Simulation summary

formula; symmetry; system; theory; result; experiment
anti-Ruddlesden-Popper I2Na4O; -; -; HSE06; calculated least direct gap 3.74 eV; -
T′-La2O4Pd; I4/mmm, no. 139; -; HSE06; "calculated least direct gap 1.45 eV; density 7.22 g/cm³; energy above competing phases 41 meV/atom"; density 7.177 g/cm³ (powder, X-ray)
Li2BeH(NH2)3; P1; -; HSE06; "calculated least direct gap 5.63 eV; density 1.06 g/cm³"; -
cubic SrZrO3; Pm-3m; -; HSE06; calculated least direct gap 5.27 eV; -
MgO4Se3Y4; R-3m, no. 166; -; HSE06; calculated least direct gap 3.35 eV; -
AgAl3S5; P1; -; HSE06; calculated least direct gap 4.00 eV; -
H8O3Si3; P1, no. 1; -; r2SCAN+D4; calculated least direct gap 5.89 eV; -
PbMg2I6 (lead magnesium iodide); R-3, no. 148; -; HSE06; calculated least direct gap 4.04 eV; -
Cs2AgRhI6 (cesium silver rhodium iodide); Fm-3m, no. 225; -; HSE06; calculated least direct gap 0.67 eV; -
CoO(OH); P21/c; no spin; r2SCAN; calculated least direct gap 1.57 eV; -
CoScF6; R-3; -; PBE0; "calculated least direct gap 4.93 eV; density 3.04 g/cm³"; -
AgHgSBr; Pmc21; -; r2SCAN; calculated least direct gap 1.94 eV; -
palmierite-type strontium orthovanadate; -; -; r2SCANh; "calculated least direct gap 5.23 eV; density 4.50 g/cm³"; band gap 3.45 eV (powder, 295 K, UV-visible diffuse reflectance)
silver bismuth telluride; P3m1, no. 156; -; HSE06; calculated least direct gap 1.19 eV; AgBiTe2 (rocksalt (B1), Fm-3m): band gap 0.3 eV
9R-barium manganite; -; -; r2SCAN; calculated least direct gap 2.47 eV; -
gallium tantalate; P2_1, no. 4; -; HSE06; calculated least direct gap 4.76 eV; -
BCsLi2S3; Pnma, no. 62; -; r2SCAN; calculated least direct gap 3.60 eV; -
KCuF4 (potassium copper fluoride); Pbcm, no. 57; -; r2SCAN+rVV10; calculated least direct gap 1.11 eV; -
V7O15 (vanadium oxide); P-1, no. 2; -; r2SCAN+U; calculated least direct gap 0.76 eV; -
Cs2Nb3Tc3S6 (cesium niobium technetium sulfide); P-6, no. 174; -; r2SCAN+rVV10; calculated least direct gap 0.87 eV; -
potassium hexachlorohafnate; I4/m, no. 87; -; HSEsol; "calculated least direct gap 5.56 eV; density 3.10 g/cm³; energy above competing phases 7 meV/atom"; -
LiFeO2; Pna21; -; r2SCAN; calculated least direct gap 2.64 eV; -
Sr2Be3O5 (strontium beryllium oxide); P321, no. 150; -; HSE06; calculated least direct gap 5.00 eV; -
vanadium oxyphosphate; P-1, no. 2; -; HSE06; calculated least direct gap 3.80 eV; -
KNaPb2Se3 (potassium sodium lead selenide); P-1, no. 2; -; r2SCAN+rVV10; calculated least direct gap 1.41 eV; -
RbYbBr3; Pnma; -; HSE06; calculated least direct gap 3.06 eV; -
TlBa2UO6 (thallium barium uranium oxide); Fm-3m, no. 225; -; r2SCAN+U; calculated least direct gap 1.97 eV; -
Th3Pt3Sb4 (thorium platinum antimonide); I-43d, no. 220; -; HSE06; calculated least direct gap 1.44 eV; -
LiScZr2Se6 (lithium scandium zirconium selenide); P-31m, no. 162; -; HSE06; calculated least direct gap 2.13 eV; -
As2CsF7; C2/m, no. 12; -; HSE06; calculated least direct gap 6.23 eV; -
BaSc2ZrS6; P312; -; HSE06; calculated least direct gap 2.93 eV; -
barite-type calcium sulphate; -; -; HSE06; calculated least direct gap 8.17 eV; -